Simulation summary

Formula  Symmetry  Case  Theory  Remark  Result  observed
rutile TiO₂  P4₂/mnm, no. 136  -  PBE  -  theoretical smallest direct gap 1.851 eV  smallest direct gap 3.2 eV (rutile)
Ba₄Sb₃  I4̄3d, no. 220  -  r2SCAN  -  formation energy -1.27 eV/atom  -
MoTiTe₄  P4/mmm, no. 123  +0.75% biaxial strain parallel to (001)  PBEsol  -  magnetic moment 0.40 μB/atom  -
Zr₃Mo₂AlN₆  P3m1, no. 156  -  PBEsol  -  volume 10.7 Å³/atom  -
ordered Cd₀.₅Hg₀.₅S₀.₈₇₅Se₀.₁₂₅  Pm, no. 6  +0.5% biaxial strain parallel to (001)  PBEsol  -  longest distance from Hg to its first shell of neighbours 2.644 Å; strain normal to the (001) plane -0.580 %  -
SnSi3CGe3  R3m  -  PET-OMat-S (machine-learned potential)  -  formation energy 0.27 eV/atom  -
HfTa₅N₆  P6̄m2, no. 187  -  PBEsol  -  volume 10.6 Å³/atom  -
Sb2Ge3O9  -  sheet, +1.5% uniaxial strain in its plane, at right angles to a shortest lattice vector, other dimensions held  PBE0@PBE  -  theoretical smallest direct gap 6.375 eV  -
Ca₃AsF₃  Pm3̄m, no. 221  -  PBEsol  -  lowest optical phonon at the zone centre (negative if imaginary) -172.0 cm⁻¹; mean electronic relative permittivity 3.690; long-wavelength refractive index (mean over directions) 1.921; birefringence (extraordinary less ordinary index) 0.000  -
beta-MgCl₂  -  (0001) in-plane biaxial strain of +1.5%, no out-of-plane cell relaxation  GW (G₀W₀@PBE)  -  theoretical band gap 7.95 eV  unstrained MgCl2 (R-3m): band gap 9.2 eV
Ge₂Ga₂Te₅  P3̄m1, no. 164  +2.4% biaxial strain parallel to (0001)  rVV10  -  mean in-plane stress, positive in tension 1.291 GPa  -
CaZnSeTe  P3m1, no. 156  -  MACE-MPA-0 (machine-learned potential)  -  lowest optical phonon at the zone centre (negative if imaginary) 40.80 cm⁻¹  -
HgBr  I4/mmm  -  LDA  -  volume 27.6 Å³/atom  volume 30.00 Å³/atom (diffraction)
LuAl₃O₆  R3, no. 146  -  PBE  -  electron effective mass 0.40 m_e  -
lithium niobite (LiNbO₂)  -  -  PBEsol  without LO-TO splitting  highest zone-center phonon 704 cm-1  -
Mg₂GeO₄  P3̄m1, no. 164  -  r2SCAN  -  theoretical smallest direct gap 4.300 eV  Mg2GeO4 (spinel, Fd-3m): optical gap 5.1 eV (film, spectroscopic ellipsometry)